Simulation summary

Within LAK, Pd4GeSi3 [Pm] (remark: doubtful: it includes the strain energy of another functional's geometry) is found to have a formation energy of -0.28 eV per atom. Within MACE-MPA-0 (machine-learned potential), MnAl12 [Im-3, No. 204] is found to have a formation energy of -0.10 eV per atom. Within GGA-PBE, YTaO4 [P21/c, No. 14] is found to have a formation energy of -3.25 eV per atom. Measurements on YTaO4 (M' monoclinic, P2/c) find a formation enthalpy of -2067 kJ/mol, or -3.571 eV/atom (powder, 298 K, oxide melt solution calorimetry with literature oxide enthalpies). Within LDA, MoSeTe [R3m] (remark: doubtful: it includes the strain energy of another functional's geometry) is found to have a formation energy of -0.49 eV per atom. Within PET-MAD-S 1.6+D3(BJ) (machine-learned potential), Zn2SnGeS6 [R3, No. 146] is found to have a formation energy of -0.54 eV per atom. Pd3Pt2NiSiGe2 [Pm, No. 6] was studied in WC (remark: doubtful: it includes the strain energy of another functional's geometry), where its formation energy equals -0.53 eV per atom. A free-standing 2D crystal of HfSnS3Se [Cm, No. 8] (1-layer-thick film) was studied in vdW-DF-cx (remark: doubtful: it includes the strain energy of another functional's geometry), where its formation energy equals -0.94 eV per atom. W2ZrMoTe8 [Pm] was studied in SevenNet-0 (machine-learned potential) (remark: doubtful: it includes the strain energy of another functional's geometry), where its formation energy equals -0.32 eV per atom. Within GGA-PBE, TaNb2N3 [R32, No. 155] is found to have a formation energy of -1.16 eV per atom. GaAl3As2Sb2 [Pm] was studied in MS2 (remark: doubtful: it includes the strain energy of another functional's geometry), where its formation energy equals -0.34 eV per atom. CoPd3Si8 [Pmmm, No. 47] was studied in r²SCAN, where its formation energy equals -0.23 eV per atom. hexagonal Pd2Ge [P-62m, No. 189] was studied in r²SCAN (remark: doubtful: it includes the strain energy of another functional's geometry), where its formation energy equals -0.52 eV per atom. Within LDA, alpha-quartz GeO2 (remark: doubtful: it includes the strain energy of another functional's geometry) is found to have a formation energy of -1.88 eV per atom. Experimentally, it has a formation enthalpy of -558.35 kJ/mol (hexagonal, 298 K). Within r²SCAN, Gd3InN [Pm-3m] is found to have a formation energy of -1.09 eV per atom. Within PBE+D3(BJ), ZrNbSn4S6Se6 [P3m1, No. 156] is found to have a formation energy of -0.68 eV per atom. In2GaS4 [P3m1, No. 156] was studied in LDA, where its formation energy equals -0.64 eV per atom. Within PBE+rVV10L, Ca2HfRuO6 [I4/m, No. 87] is found to have a formation energy of -2.64 eV per atom. Within optB88-vdW, RuCo2NiSi8 [Cmmm, No. 65] (remark: doubtful: it includes the strain energy of another functional's geometry) is found to have a formation energy of -0.27 eV per atom. Within GGA-PBE, ZnCd2Sn3O6 [Cm, No. 8] is found to have a formation energy of -1.14 eV per atom. Within SevenNet-0 (machine-learned potential), YGe2TaO8 [I-4, No. 82] is found to have a formation energy of -2.42 eV per atom. Tl2Ga2SeTe3 [Pma2] was studied in r²SCAN (remark: doubtful: it includes the strain energy of another functional's geometry), where its formation energy equals -0.49 eV per atom. Within PBE+D2, Si2GeN4 [Imma] (remark: doubtful: it includes the strain energy of another functional's geometry) is found to have a formation energy of -0.71 eV per atom. Within vdW-DF, WNi4 [I4/m] (remark: doubtful: it includes the strain energy of another functional's geometry) is found to have a formation energy of -0.04 eV per atom. A free-standing 2D crystal of WRe2S3Se3 was studied in GGA-PBE, where its formation energy equals -0.40 eV per atom. Within SevenNet-0 (machine-learned potential), TiSe [P63/mmc, No. 194] is found to have a formation energy of -1.11 eV per atom. As measured, TiSe (phase not stated) has a formation enthalpy of -222 kJ/mol (298.15 K, provisional value, uncertainty 42 kJ/mol, phase homogeneity range uncertain, calorimetry). L11 NiCu was studied in LDA (remark: doubtful: it includes the strain energy of another functional's geometry), where its formation energy equals 0.02 eV per atom. Within PET-OMat-S (machine-learned potential), In5GaAsSb5 [Cm, No. 8] is found to have a formation energy of -0.12 eV per atom. Within MACE-MPA-0+D3(BJ) (machine-learned potential), In3Sb3SeTe4S4 [Cm] is found to have a formation energy of -0.35 eV per atom. MgSc2Ga2 [P4/mbm, No. 127] was studied in MACE-MPA-0 (machine-learned potential), where its formation energy equals -0.53 eV per atom. Hf2ZrC2N [P2/m, No. 10] was studied in PET-OMat-S (machine-learned potential), where its formation energy equals -1.32 eV per atom. In2GaAlSb4 [P-4m2, No. 115] was studied in GGA-PBE (remark: doubtful: it includes the strain energy of another functional's geometry), where its formation energy equals -0.12 eV per atom. HfTiGe2O8 [I-4m2, No. 119] was studied in MACE-MPA-0 (machine-learned potential), where its formation energy equals -2.53 eV per atom.